DFT results

HSE06 predicts that RbBaZrNbO₆ [P4₂/mmc, No. 131] has a theoretical energy gap of 3.74 eV.
r2SCAN gives NaLiLa₄Co₂O₁₂ [R3̄, No. 148] a theoretical energy gap of 0.33 eV.
GW (G₀W₀@r2SCAN) predicts that indium(III) selenide [R3m, No. 160] (start: r²SCAN) has a theoretical energy gap of 1.50 eV. Experiment gives In2Se3 (R3m) a band gap of 1.25 eV (alpha (3R), rhombohedral layered, 300 K, scanning tunnelling spectroscopy).
HSE06 gives LiAgSiS₃ [Cc, No. 9] a theoretical energy gap of 3.56 eV.